Simulation summary

## MgInAlO4 in R3m
DFT-PBEsol results
Θ_D (elastic): 553.9 K

## TaCoCuAl in F-43m, no. 216
DFT (LDA) results
volume per atom: 12.7 Å^3/atom

## CuAu-ordered silver indium selenide
DFT-r2SCAN results
ρ: 5.640 g/cc
nearest-neighbor distance averaged over all atoms: 2.625 angstrom
a: 4.215 angstrom
cell length c: 6.309 angstrom
average of the 4 shortest interatomic distances from the In site: 2.618 angstrom
experimental value: AgInSe2 (chalcopyrite, I-42d): density 5.81 g/cm³ (X-ray)

## SnGe6C in P3m1, no. 156, +2.25% uniaxial strain along [0001], other dimensions held
DFT-r2SCAN results
lowest zone-centre optic mode frequency (negative when imaginary): 46.61 cm⁻¹

## Hf2Ti2P in P-3m1, no. 164
DFT-PBEsol results
C44: 58.43 GPa
VRH Poisson's ratio: 0.385
longitudinal wave velocity of the polycrystalline aggregate: 4.195 km s⁻¹
polycrystalline transverse sound velocity: 1.816 km s⁻¹
Θ_D (elastic): 230.7 K

## titanium phosphide in P-6m2, no. 187
DFT-r2SCAN results
total magnetic moment per atom: 0.43 μ_B/atom

## niobium monoselenide in P-6m2, no. 187, on the lattice of NbS
DFT-HSE06 results
lowest zone-centre optic mode frequency (negative when imaginary): 331.8 cm⁻¹

## Cs2CaCl2I2 in I4/mmm, no. 139, +3% uniaxial strain along [100]
DFT-HSE06 results
computed direct gap E_g,dir: 5.334 eV

## monoclinic GaTe in C2/m, +1.5% uniaxial strain along [010]
HSEsol results
computed direct gap E_g,dir: 1.487 eV
experimental value: unstrained GaTe (layered, C2/m): band gap 1.66 eV (300 K)

## Ca4BiTe2I in I4/mmm, no. 139
DFT-PBEsol results
C13: 12.26 GPa
C33: 69.74 GPa
C44: 15.47 GPa
VRH Poisson's ratio: 0.243
longitudinal wave velocity of the polycrystalline aggregate: 3.633 km s⁻¹
polycrystalline transverse sound velocity: 2.118 km s⁻¹

## Ba2Al in I4/mmm, no. 139
PET-MAD-S 1.6 (machine-learned potential) results
K_0: 11 GPa

## scheelite lutetium orthovanadate
SevenNet-0 (machine-learned potential) results
volume per atom: 11.6 Å^3/atom
experimental value: LuVO4 (I41/amd): volume 12.80 Å³/atom (298 K, diffraction)

## YAuGa in P6_3mc, no. 186, on the lattice of YAuSi
DFT (LDA) results
remark: doubtful: it relaxed to a cell whose proportions differ from the given one's by over 8%
electronic density of states near the Fermi level (within about 0.2 eV): 0.761 states/eV per atom

## Pb2Fe2OS2F2 in I4/mmm, no. 139, -2% biaxial strain in the (001) plane
DFT (LDA) results
electronic density of states near the Fermi level (within about 0.2 eV): 0.595 states/eV per atom
degree of spin polarisation around E_F: -41.99 %
largest atomic spin magnetic moment: 2.980 Bohr magnetons

## AcAgOSe in P4/nmm, no. 129
DFT-r2SCAN results
volume per atom: 21.4 Å^3/atom

## ordered Mg0.5Zn0.5S0.25Se0.75 in R3m, no. 160
MACE-MPA-0 (machine-learned potential) results
volume per atom: 24.5 Å^3/atom

## stannite Cu2ZnSiTe4 in I-42m, no. 121, +2.4% biaxial strain in the (100) plane
DFT-PBEsol results
energy difference ΔE with respect to the unstrained lattice: 6.631 meV atom⁻¹
average in-plane stress (tensile positive): 1.666 GPa

## CaNi3B in P4mm, no. 99
DFT-HSE06 results
K_0: 131 GPa

## ZnO in F-43m, -0.8% uniaxial strain along [110]
DFT-PBEsol results
remark: without LO-TO splitting
highest phonon wavenumber at q = 0 (without LO–TO splitting): 392 cm⁻¹
experimental value: ZnO (P63mc): highest zone-centre phonon 552 cm⁻¹ (the silent B1 mode, at 10 K, by inelastic neutron scattering, on a single crystal)

## Mg2Hf3Cu in P4/mmm, no. 123
r2SCAN+SOC results
remark: doubtful: it includes the strain energy of another functional's geometry
ΔE_f: 0.12 eV atom⁻¹

## Ir3WO8 in Immm
MS-B86bl results
total magnetic moment per atom: 0.04 μ_B/atom

## Cs2LiAlCl6 in Fm-3m, at 1 GPa
DFT-r2SCAN results
remark: without LO-TO splitting
highest phonon wavenumber at q = 0 (without LO–TO splitting): 337 cm⁻¹

## ZrSe2S6 in C2/m, no. 12
r2SCAN+D3(BJ) results
remark: without LO-TO splitting
highest phonon wavenumber at q = 0 (without LO–TO splitting): 348 cm⁻¹

## Mg2Zn3Se4Te in Imm2, at 6 GPa
DFT-r2SCAN results
static dielectric constant κ: 7.8